Calculated properties

1. In6Te3Se2S, sheet: PBE+D3(BJ) electron band mass 0.30 m₀
2. SnGeC$_{14}$ (space group P$\bar{4}$m2), at 16 GPa: GFN1-xTB (tight binding) cell volume per atom 7 Å³ per atom
3. 3C-AlN: PBE cell volume per atom 11 Å³ per atom; vs experiment: AlN (P63mc): volume = 10.43 Å³/atom (diffraction)
4. trigonal Se (space group P3221), at 1 GPa: PET-OMat-S+D3(BJ) (machine-learned potential) cell volume per atom 24 Å³ per atom; vs experiment: Se (P3121) at ambient pressure: volume = 26.10 Å³/atom (diffraction)
5. trigonal Te (space group P3$_{2}$21), -1.6% uniaxial strain along [1-100]: PBEsol a 4.267 Å, unit-cell edge length c 5.988 Å, density 6.665 g/cm3, nearest-neighbor distance averaged over all atoms 2.912 Å, minimum first-shell coordination distance d$_{min}$ of Te 2.912 Å, first-shell Te bond distance (max.) 2.917 Å; vs experiment: unstrained Te (hexagonal chains, P3121): density = 6.25 g/cm³ (298 K); unstrained Te (selenium type, hexagonal, P3121): a = 4.457, c = 5.929 Å
6. rutile TiO$_{2}$, +1.5% shear strain between [100] and [001]: GW (G0W0@PBE) computed E$_{gap}$ 3.0 eV; vs experiment: unstrained TiO2 (rutile, P42/mnm): band gap = 3.0 eV
7. ZnSnPAs (space group Pmm2): PBE cell volume per atom 25 Å³ per atom
8. Cd$_{2}$SSe (space group P3m1): PBEsol cell volume per atom 26 Å³ per atom